Computed values

Compound & Space group & System & experimental value & Method & Remark & Result \\
\hline
Y$_{2}$Al$_{3}$Si$_{2}$ & C2/m, #12 & - & - & AM05 & - & theoretical band gap 0.00 eV \\
CdSn$_{2}$S$_{3}$ & Cmcm, #63 & - & - & PET-OMat-S (machine-learned potential) & doubtful: it includes the strain energy of another functional's geometry & formation energy -0.43 eV per atom \\
InAl$_{2}$Sb$_{3}$ & Imm2, #44 & under +0.75% shear between [010] and [100] & - & MACE-MPA-0 (machine-learned potential) & - & energy relative to the unstrained cell 0.076 meV/atom; shear stress 0.103 GPa \\
Ba$_{2}$AgHg$_{4}$Sb$_{3}$ & P$\bar{4}$m2, #115 & - & - & r²SCAN & - & density 8.534 g/cm³; mean distance to the nearest neighbour 3.044 Å; lattice constant a 5.379 Å; lattice constant c 10.43 Å; mean distance from the Hg site to its first shell of neighbours 2.932 Å \\
Ti$_{7}$InN$_{2}$ & Fm$\bar{3}$m, #225 & - & - & r²SCAN & - & volume 14.5 Å³ per atom \\
CH4N2O & P21212 & at 2 GPa & - & HSE06+D3(BJ) & without LO-TO splitting & highest zone-center phonon 3652 cm⁻¹ \\
TiMn2Fe5 & I4/mmm & at 10 GPa & - & LDA & doubtful & magnetocrystalline anisotropy (positive for an easy axis) 0.015 meV/atom; magnetocrystalline anisotropy per volume (positive for an easy axis) 0.235 MJ/m³; orbital moment of the most magnetic element 0.023 μB \\
V2CuZn & Ama2 & - & - & SevenNet-0 (machine-learned potential) & - & bulk modulus 147 GPa \\
ScCoC & P4$_{2}$/mmc, #131 & ferromagnetic order & - & PBEsol & doubtful & magnetic moment 0.09 μB per atom \\
Nb$_{8}$Au & I4/mmm, #139 & - & - & r²SCAN & - & density of states within about 0.2 eV of the Fermi level 0.857 states/eV per atom \\
Ti$_{3}$Al$_{3}$CN$_{5}$ & P3m1, #156 & - & - & r²SCAN & - & theoretical band gap 0.00 eV \\
O1-nickel(IV) oxide & - & under uniaxial strain of -1.6% in the [1$\bar{1}$00] direction & - & r²SCAN+D3(BJ) & - & energy relative to the unstrained cell 2.854 meV/atom; uniaxial stress, positive in tension -5.794 GPa \\
VRu$_{7}$ & P$\bar{6}$m2, #187 & - & - & PBEsol & - & elastic constant C33 636.6 GPa; elastic constant C44 187.0 GPa; Poisson's ratio (Hill average) 0.256; longitudinal speed of sound in a polycrystal 7.018 km/s; transverse speed of sound in a polycrystal 4.022 km/s; elastic Debye temperature 561.9 K \\
Ca5PdAg4 & P4/mmm & - & - & OFR2 & - & density of states within about 0.2 eV of the Fermi level 0.587 states/eV per atom \\
PbSi$_{5}$ & Fmm2, #42 & -3% strain along the [100] axis, no transverse cell relaxation & - & SevenNet-0 (machine-learned potential) & - & energy relative to the unstrained cell 7.451 meV/atom; uniaxial stress, positive in tension -3.134 GPa \\
Pb$_{2}$SnSSe$_{2}$ & P$\bar{3}$m1, #164 & - & - & SCAN & doubtful: it includes the strain energy of another functional's geometry & formation energy -0.50 eV per atom \\
C$_{4}$H$_{6}$I$_{2}$N$_{2}$Zn & Cmcm, #63 & under 1 GPa & - & HSE06+D3(BJ) & - & theoretical smallest direct gap 4.958 eV \\
LaScO & P4/nmm, #129 & in the unit cell of LaAlO & - & MACE-MPA-0 (machine-learned potential) & - & bulk modulus 43 GPa \\
NiAs-type IrSn & - & under 6 GPa & - & SG4 & - & density of states within about 0.2 eV of the Fermi level 0.376 states/eV per atom; mean Fermi velocity 8.099 10⁵ m/s \\
CrRhNi$_{6}$ & Fmmm, #69 & - & - & r²SCAN & - & magnetic moment 0.81 μB per atom \\
HfMoSi$_{2}$C$_{4}$ & P3m1, #156 & - & - & HSE06 & - & volume 12.3 Å³ per atom \\
CaCr$_{2}$S$_{4}$ & P2/m, #10 & ferromagnetic alignment & - & AM05 & - & magnetic moment 0.86 μB per atom \\
Li2CaPbCl6 & R3 & -3% uniaxial strain along [0001] & - & r²SCAN-L & doubtful & hole mass (harmonic mean over directions) 2.854 m_e \\
Fe4CoNi15 & P4/mmm & -1% uniaxial strain along [110] & - & SevenNet-l3i5 (machine-learned potential) & - & energy relative to the unstrained cell 0.819 meV/atom; uniaxial stress, positive in tension -2.429 GPa \\
Al$_{4}$PAsSb$_{2}$ & I$\bar{4}$2m, #121 & - & - & r²SCAN & - & theoretical smallest direct gap 1.351 eV \\
Pb$_{2}$AuCuS$_{2}$F$_{2}$ & P$\bar{4}$m2, #115 & - & - & SevenNet-0 (machine-learned potential) & without LO-TO splitting & highest zone-center phonon 235 cm⁻¹ \\
FeSi2 & P6/mmm & - & FeSi2 (P4/mmm): volume = 12.88 Å³/atom (diffraction) & r²SCAN+rVV10 & - & volume 12.9 Å³ per atom \\
CTe2 & Pbcn & +2.4% biaxial strain in the (001) plane, other dimensions held & - & rVV10 & - & hole mass (harmonic mean over directions) 0.463 m_e; energy relative to the unstrained cell 2.572 meV/atom; mean in-plane stress, positive in tension 0.474 GPa \\
1T-palladium diselenide & - & under uniaxial strain of +2% in the [1$\bar{1}$00] direction & unstrained PdSe2 (layered pentagonal, Pbca): band gap = 0.5 eV (optical transmission and reflection) & LDA & - & theoretical band gap 0.00 eV \\
zinc telluride & P6$_{4}$22, #181 & -3% isotropic strain within the (10$\bar{1}$0) plane & unstrained ZnTe (cubic, F-43m): electron mass = 0.122 m_e & AM05 & - & electron effective mass 0.05 electron masses \\
PbMn$_{2}$F$_{6}$ & P$\bar{3}$1m, #162 & non-spin-polarized & - & SCAN+rVV10 & - & energy relative to the ferromagnetic start 2998 meV per Mn atom \\
Co$_{3}$Pt$_{2}$PdNi$_{2}$ & Pmmm, #47 & +2.4% strain along the [001] axis, no transverse cell relaxation & - & r²SCAN & - & mean distance to the nearest neighbour 2.590 Å; shortest distance from Pt to its first shell of neighbours 2.588 Å; longest distance from Pt to its first shell of neighbours 2.729 Å \\